Computed values

olivine-type magnesium thioaluminate was studied in DFT (PBEsol), where its calculated lowest direct band-gap energy E_dir equals 2.957 eV. When it is measured, the optical gap is 4.33 eV (at 13 K, by optical absorption, on a single crystal).